rock-salt YbS (Fm-3m): calculated and measured properties

Static dielectric constant. Calculations give 13 with hybrid DFT (HSE06), 11.9 with r2SCAN0, 13.8 with B3LYP, 13 with HSE06+D3, 13.5 with HSEsol, 12.04 with DFT-PBE and 12.8 with PBE0. Experiment gives 9.5.

TO phonon. Calculations give 236 cm⁻¹ with r2SCAN+rVV10, 215 cm⁻¹ with DFT-PBE, 226 cm⁻¹ with DFT (r2SCAN), 185 cm⁻¹ with hybrid DFT (HSE06), 209 cm⁻¹ with HSE06+D3, 185 cm⁻¹ with PBE0, 270 cm⁻¹ with PET-OMat, harmonic, on a structure that the potential relaxed and DFT didn't, 254 cm⁻¹ with DFT (LDA), 232 cm⁻¹ with optB86b-vdW, 237 cm⁻¹ with AM05, 233 cm⁻¹ with vdW-DF3-opt2, 241 cm⁻¹ with DFT-PBEsol, 185 cm⁻¹ with vdW-DF2 and 237 cm⁻¹ with OFR2. Experiment gives 203 cm⁻¹ (77 K, IR), 199 cm⁻¹ (IR) and 195 cm⁻¹ (300 K).

Band gap. Calculations give 0.00 eV with SCAN, 0.00 eV with DFT (r2SCAN), 0.00 eV with DFT-PBE, 0.00 eV with revPBE, 1.13 eV with HISS, on the r2SCAN structure, 1.74 eV with PBE0, 0.00 eV with DFT-PBEsol, 1.73 eV with r2SCAN0, 0.00 eV with OFR2, 0.89 eV with hybrid DFT (HSE06), 0.00 eV with mBJ, on the r2SCAN structure, 0.87 eV with HLE17, on the r2SCAN structure, 0.00 eV with r2SCAN+rVV10, corrected for spin-orbit coupling and 0.00 eV with DFT (LDA). In the lab it is 1.3 eV, 0.98 eV (optical gap, optical spectroscopy) and 1.1 eV (optical gap, optical absorption).

LO phonon. Calculations give 280 cm⁻¹ with HSE06+D3, 269 cm⁻¹ with PBE0, 277 cm⁻¹ with r2SCAN0, 270 cm⁻¹ with HSEsol, 260 cm⁻¹ with B3LYP and 266 cm⁻¹ with hybrid DFT (HSE06). Experiment gives 276 cm⁻¹ (77 K, IR) and 272 cm⁻¹ (IR).